crystal; symmetry; case; method; average volume per atom [Å³/atom]; experimental value
BaWCu2; Pmma; -; r2SCAN meta-GGA; 23; -
O2 Pd1; Pbcn; nonmagnetic calculation; r2SCAN meta-GGA; 10; -
LiNbCrB6; P63/mmc; -; r2SCAN meta-GGA; 8; -
C2 Nb3; Fddd; -; r2SCAN meta-GGA; 13; -
Ba3 Mo2 O12 Sr1 Ta2; Pn-3m; -; r2SCAN meta-GGA; 14; -
MgMo2Se7; P1; -; r2SCAN+rVV10; 23; -
Ca3 N8 Sr1 Ti3 V1; Pmm2; -; r2SCAN meta-GGA; 14; -
MnFe4N5; I-4; -; r2SCAN meta-GGA; 11; -
CuTaWO7; C2/m; -; r2SCAN+rVV10; 14; -
N4 Ti1 V3; Pm-3m; -; r2SCAN meta-GGA; 9; -
O5 Sc2 Se1; P21/c; nonmagnetic calculation; r2SCAN+rVV10; 15; -
O6 Ru1 W1; R-3; -; r2SCAN+rVV10; 12; -
wurtzite GaAs; -; -; r2SCAN+rVV10; 22; GaAs (F-43m): volume 22.59 Å³/atom (diffraction)
H6 Li1 Ta2; R-3m; -; r2SCAN meta-GGA; 8; -
Cs2 Mg3 Te4; Ibam; -; r2SCAN+rVV10; 37; -
SrHgNb2O7; Imma; -; HSE06 hybrid DFT; 13; -